HSE06 run on Mo2AlRh (I4/mmm) finished: lowest optical phonon at the zone centre (negative if imaginary) = 152.0 cm⁻¹
LDA run on 2H-ScCuO2 (P63/mmc, No. 194) finished: volume = 12 Å³ per atom [experiment: volume 12.78 Å³/atom (11 K, diffraction)]
optB88-vdW+U run on PdFeOTe (P4/nmm, No. 129), -1.5% uniaxial strain along [110] finished: net magnetic moment = 1.0 μB per atom
MACE-MPA-0 (machine-learned potential) run on HfZrGeN (P-6m2, No. 187) finished: bulk modulus = 167 GPa
r2SCAN+D3(BJ) run on Cu2SnBr6 (R-3), at 2 GPa finished: lowest optical phonon at the zone centre (negative if imaginary) = 42.36 cm⁻¹
AM05 run on Ni2B (I4/mcm), at 3 GPa finished: density of states within about 0.2 eV of the Fermi level = 0.604 states/eV per atom
PBEsol run on Au2InBS4 (I-4, No. 82) (remark: without LO-TO splitting) finished: highest zone-center phonon frequency = 589 cm⁻¹
r2SCAN run on Pt3Pd (Cmmm), on the lattice of Pt3Cu finished: resistivity at 300 K = 9 μΩ cm